When RuNi2Pt2Pd [P4/mmm] (+2% biaxial strain in the (001) plane) is calculated with DFT (PBEsol), the cell length a is 2.744 Å, the lattice parameter c is 10.63 Å, the crystal density is 14.83 g/cm³, the average nearest-neighbor distance is 2.609 Å, the shortest Ru nearest-neighbour distance is 2.698 Å and the longest Ru bond length in the first coordination shell is 2.744 Å. When Ti2SSeTe2 [R3m, No. 160] is calculated with r²SCAN+rVV10, the cell length a is 3.578 Å, the lattice parameter c is 39.23 Å, the crystal density is 5.290 g/cm³ and the average nearest-neighbor distance is 2.592 Å. We ran rev-vdW-DF2 on Ge2S2SeTe [Cm, No. 8] (at p = 1 GPa) and found that its cell length a is 14.24 Å, its b-axis lattice constant is 3.475 Å, its lattice parameter c is 6.633 Å, its crystal density is 5.194 g/cm³, its average nearest-neighbor distance is 2.508 Å and its mean distance d_avg of the 6 nearest atoms from the Ge site is 2.650 Å. When Ag3PS4 [Pmn2_1, No. 31] (uniaxial [010] strain of -2.4%) is calculated with r2SCAN meta-GGA, the cell length a is 7.683 Å, the b-axis lattice constant is 6.768 Å, the lattice parameter c is 6.584 Å, the crystal density is 4.684 g/cm³, the average nearest-neighbor distance is 2.227 Å and the shortest S nearest-neighbour distance is 2.041 Å. Experiment gives Ag3PS4 (Pmn21) a = 7.647, b = 6.858, c = 6.506 Å (diffraction, on the paper's own axes). We ran DFT (PBEsol) on Fe9Al2Ga [C2/m, No. 12] (Immm site ordering) and found that its cell length a is 6.934 Å, its b-axis lattice constant is 12.02 Å, its lattice parameter c is 4.006 Å, its crystal density is 7.633 g/cm³ and its average nearest-neighbor distance is 2.447 Å. We ran r2SCAN meta-GGA on CsNaMgPb [Ama2] (-1.5% uniaxial strain along [001]) and found that its cell length a is 6.727 Å, its b-axis lattice constant is 9.095 Å, its lattice parameter c is 10.82 Å, its crystal density is 3.887 g/cm³, its average nearest-neighbor distance is 3.219 Å and its shortest Pb nearest-neighbour distance is 2.829 Å. We ran r²SCAN+D3(BJ) on 2H-NbS2 (uniaxial [1-100] strain of -0.75%) and found that its cell length a is 3.314 Å, its lattice parameter c is 11.94 Å, its crystal density is 4.567 g/cm³, its average nearest-neighbor distance is 2.465 Å, its shortest S nearest-neighbour distance is 2.465 Å and its longest S bond length in the first coordination shell is 2.470 Å. Measurements on unstrained NbS2 (P63/mmc) find a = 3.33, c = 11.95 Å (X-ray diffraction). Measurements on unstrained NbS2 (hexagonal, P63/mmc) find a density of 4.41 g/cm³. When VPO5 [P4/nmm, No. 129] is calculated with HSE06+D3, the cell length a is 6.154 Å, the lattice parameter c is 4.352 Å, the crystal density is 3.263 g/cm³ and the average nearest-neighbor distance is 1.537 Å. When YAu2Zn5 [Immm] is calculated with r2SCAN meta-GGA, the cell length a is 3.722 Å, the b-axis lattice constant is 7.474 Å, the lattice parameter c is 10.14 Å, the crystal density is 9.532 g/cm³, the average nearest-neighbor distance is 2.637 Å and the shortest Au nearest-neighbour distance is 2.566 Å. When Mn2Co2Al7 [C2/m, No. 12] is calculated with r2SCAN meta-GGA, the cell length a is 6.221 Å, the b-axis lattice constant is 7.709 Å, the lattice parameter c is 6.429 Å, the crystal density is 4.625 g/cm³, the average nearest-neighbor distance is 2.438 Å and the lattice angle β of the conventional cell is 104.0 degrees. We ran r2SCAN meta-GGA on Au7Ag2 [P-31m, No. 162] and found that its cell length a is 5.029 Å, its lattice parameter c is 7.160 Å, its crystal density is 16.88 g/cm³ and its average nearest-neighbor distance is 2.900 Å. We ran r2SCAN meta-GGA on Sn4SSe3 [C2/m, No. 12] (uniaxial [001] strain of -1.6%) and found that its cell length a is 14.05 Å, its b-axis lattice constant is 4.237 Å, its lattice parameter c is 7.187 Å, its crystal density is 5.849 g/cm³, its average nearest-neighbor distance is 2.946 Å and its shortest Sn nearest-neighbour distance is 2.928 Å. When BaTl2MoWO8 [R3m] is calculated with HSE06 hybrid DFT, the cell length a is 6.190 Å, the lattice parameter c is 22.03 Å, the crystal density is 6.499 g/cm³ and the average nearest-neighbor distance is 1.995 Å. We ran r2SCAN meta-GGA on Pt2Ni3Si4 [P3m1] and found that its cell length a is 3.621 Å, its lattice parameter c is 11.01 Å, its crystal density is 9.014 g/cm³ and its average nearest-neighbor distance is 2.321 Å. We ran HSE06+D3 on C8H20Cu2I2N4S4 [P-1] and found that its cell length a is 7.421 Å, its b-axis lattice constant is 8.091 Å, its lattice parameter c is 9.371 Å, its crystal density is 2.272 g/cm³, its average nearest-neighbor distance is 1.285 Å and its shortest N nearest-neighbour distance is 1.008 Å. As measured, it has a = 7.429, b = 8.076, c = 9.614 Å (single crystal, 296 K, single-crystal X-ray diffraction, on the paper's own axes). We ran HSE06+D3 on CH3F2NOS [P-1, No. 2] (at p = 0.5 GPa) and found that its cell length a is 5.066 Å, its b-axis lattice constant is 6.184 Å, its lattice parameter c is 6.886 Å, its crystal density is 1.940 g/cm³ and its average nearest-neighbor distance is 1.302 Å. Measurements on CH3F2NOS (P-1) find a = 5.22, b = 6.383, c = 7.041 Å (single crystal, 140 K, single-crystal X-ray diffraction, on the paper's own axes). We ran r2SCAN meta-GGA on GaSc3N4 [Imm2, No. 44] and found that its cell length a is 3.581 Å, its b-axis lattice constant is 9.085 Å, its lattice parameter c is 6.356 Å, its crystal density is 4.186 g/cm³ and its average nearest-neighbor distance is 2.057 Å. We ran r2SCAN meta-GGA on PdNiCuSn [Pmmm, No. 47] and found that its cell length a is 3.764 Å, its b-axis lattice constant is 3.777 Å, its lattice parameter c is 3.989 Å, its crystal density is 10.17 g/cm³, its average nearest-neighbor distance is 2.666 Å and its shortest Cu nearest-neighbour distance is 2.666 Å. When MnFeCo2Ni4 [Pmm2, No. 25] is calculated with r2SCAN meta-GGA, the cell length a is 3.512 Å, the b-axis lattice constant is 3.567 Å, the lattice parameter c is 7.075 Å, the crystal density is 8.682 g/cm³, the average nearest-neighbor distance is 2.477 Å and the shortest Mn nearest-neighbour distance is 2.503 Å. We ran r2SCAN meta-GGA on VRh3 [Pm-3m] and found that its cell length a is 3.774 Å, its crystal density is 11.11 g/cm³ and its average nearest-neighbor distance is 2.668 Å. Experimentally, it has a = 3.795 Å (L1_2). When Co5NiSe8 [F-43m, No. 216] is calculated with r2SCAN meta-GGA, the cell length a is 9.804 Å, the crystal density is 6.943 g/cm³ and the average nearest-neighbor distance is 2.290 Å. When SrLaAu4Sn4 [P4mm, No. 99] is calculated with DFT (PBEsol), the cell length a is 4.638 Å, the lattice parameter c is 11.25 Å, the crystal density is 10.22 g/cm³ and the average nearest-neighbor distance is 2.852 Å. We ran HSE06 hybrid DFT on Al8P5Sb3 [Amm2, No. 38] and found that its cell length a is 4.052 Å, its b-axis lattice constant is 8.114 Å, its lattice parameter c is 22.87 Å, its crystal density is 3.251 g/cm³ and its average nearest-neighbor distance is 2.448 Å. We ran DFT (PBEsol) on Co2PdPtNi8 [C2/m, No. 12] and found that its cell length a is 7.112 Å, its b-axis lattice constant is 7.129 Å, its lattice parameter c is 5.601 Å, its crystal density is 10.96 g/cm³, its average nearest-neighbor distance is 2.476 Å and its lattice angle β of the conventional cell is 108.5 degrees.